{"compound": "MgCdSe2", "space_group": "R3m", "system": "+1% biaxial strain in the (10-10) plane", "method": "RPBE", "strain energy [meV atom⁻¹]": 1.159, "mean in-plane stress (negative in compression) [GPa]": 0.642}
{"compound": "cubic perovskite lanthanum aluminate", "system": "+1.5% biaxial strain in the (110) plane", "method": "GW (G0W0 from PBEsol)", "calculated lowest direct band-gap energy E_dir [eV]": 4.869, "measured": "unstrained LaAlO3 (perovskite, R-3c): band gap = 5.6 eV"}
{"compound": "zinc-blende gallium antimonide", "space_group": "F-43m", "system": "+1% uniaxial strain along [110]", "method": "DFT (PBE)", "calculated energy band gap [eV]": 0.0, "measured": "unstrained GaSb (zinc blende, F-43m): band gap = 0.72 eV (300 K, optical absorption)"}
{"compound": "PtPdS4", "system": "two-dimensional structure, +3% biaxial strain in its plane", "method": "DFT (PBEsol)", "calculated lowest direct band-gap energy E_dir [eV]": 0.982}